First-principles data

With HSEsol, we obtain for Cl8 Li6 Mg1 in Fm-3m (-2.25% (110) biaxial strain) a calculated minimum direct band gap of 7.617 eV.
Calculations on Ce2Cl3Br3 in Pm with DFT-PBE yield an enthalpy of formation of -2.11 eV per atom.
Calculations on TiScO3 in R3c with WC yield a N(E) within ~0.2 eV of E_F of 0.444 states/eV per atom, a spin polarisation near the Fermi level of 8.97 % and a maximum spin magnetic moment on a single atom of 0.507 Bohr magnetons.
Calculations on As2 Na1 Sn2 in R-3m (+1.5% (0001) biaxial strain) with LAK yield a N(E) within ~0.2 eV of E_F of 0.300 states/eV per atom.
Calculations on Al1 H4 Rb1 in I-4m2 with vdW-DF2 yield a calculated VBM–CBM gap of 4.32 eV.
With GW (G₀W₀@PBEsol), we obtain for antifluorite Li₂Te (at 6 GPa) a calculated minimum direct band gap of 5.230 eV.
Measurements on unstrained CdGeP2 (I-42d) find a volume of 22.15 Å³/atom (diffraction). Calculations on chalcopyrite CdGeP₂ (uniaxial strain ∥ [100]: +1.5%) with DFT-r2SCAN yield a V/N of 22.6 Å³/atom.
In experiments on TiO2 (Pbca), the band gap is 3.2 eV (brookite, approximate). Calculations on brookite (TiO₂) with DFT-PBE yield a calculated VBM–CBM gap of 2.33 eV.
Calculations on MnRhNiGe in F-43m (on the lattice of MnRhNiSn) with DFT-r2SCAN yield a N(E) within ~0.2 eV of E_F of 0.747 states/eV per atom, a Fermi-surface average of v_F of 3.522 10⁵ m/s, a spin polarisation near the Fermi level of -41.42 % and a maximum spin magnetic moment on a single atom of 4.023 Bohr magnetons.
When AgF (Fm-3m) is measured, the volume is 14.89 Å³/atom (diffraction). With SevenNet-0 (machine-learned potential), we obtain for rock-salt AgF a V/N of 15.8 Å³/atom.
Calculations on Al1 Cl2 Pd3 Ti2 in I-4m2 with PBE+D3(BJ) yield a N(E) within ~0.2 eV of E_F of 0.644 states/eV per atom.
Calculations on a 2D form of S4 Se2 W3 with DFT-PBEsol yield an electron affinity (EA) of 3.64 eV.
Calculations on K1 La1 O6 Ti2 in P4/mmm (ordered, space group P4/mmm, 67% unlike pairs) with BLYP yield a calculated VBM–CBM gap of 1.71 eV.
As measured, CuZn (Pm-3m) has a volume of 12.77 Å³/atom (diffraction). With PET-OMAD-S (machine-learned potential), we obtain for beta-brass (CuZn) a V/N of 12.3 Å³/atom.
With DFT-PBE, we obtain for C2 Nb1 Si1 in P3m1 (+0.8% (0001) biaxial strain) a V/N of 12.5 Å³/atom.
With GW (G₀W₀@PBE), we obtain for InNbO4 in P-4m2 a calculated minimum direct band gap of 3.387 eV.